First-principles data

1. magnesite (magnesium carbonate) [No. 167]: r2SCAN0 computed bandgap energy 8.51 eV
2. Au1 Mg1 P1 [No. 62]: r²SCAN computed bandgap energy 0.00 eV
3. As2 Na2 Pt1 [No. 14]: HSE06 computed bandgap energy 1.01 eV
4. orthorhombic magnesium tin nitride: r²SCAN computed bandgap energy 1.59 eV [measured: MgSnN2 (alloy, Fm-3m): band gap 2.3 eV]